DFT results

At the GFN1-xTB (tight binding) level, orthorhombic Si3GeSn2 (Imm2) (+2% biaxial strain in the (001) plane, other dimensions held) shows an energy relative to the unstrained cell of 9.321 meV/atom and a mean in-plane stress, positive in tension of 2.814 GPa.
According to DFT (r2SCAN), cubic CaMn2Se4 (Fd-3m) has a net magnetic moment of 1.14 μB per atom.
At the PBE0 level, tetragonal ordered In0.5Al0.5Sb (P-4m2) (+0.5% uniaxial strain along [100]) shows a computed band gap of 1.91 eV.
According to MACE-MPA-0 (machine-learned potential), a sheet of SbVSe4 (+0.8% uniaxial strain in its plane, at right angles to a shortest lattice vector) has an energy relative to the unstrained cell of 0.353 meV/atom and a uniaxial stress, positive in tension of 0.348 N/m.
According to rev-vdW-DF2, a sheet of GeSb2Se4 (-2% biaxial strain in its plane) has a mean distance to the nearest neighbour of 2.766 Å, a height between the outermost atoms of 10.75 Å, a shortest distance from Se to its first shell of neighbours of 2.614 Å and a longest distance from Se to its first shell of neighbours of 2.987 Å.
At the SevenNet-l3i5 (machine-learned potential) level, rhombohedral Ti3NbCo8 (R3m) shows a volume of 12.4 Å³ per atom.
At the LAK level, monoclinic Pb2ZrSnSe6 (Cm) shows a mean electron effective mass of 0.67 electron masses.
At the PW91 level, NaCrSe2 (R-3m) (+2% biaxial strain in the (0001) plane) shows a volume of 21.9 Å³ per atom. As measured, unstrained NaCrSe2 (R-3m) has a volume of 20.34 Å³/atom (4 K, diffraction).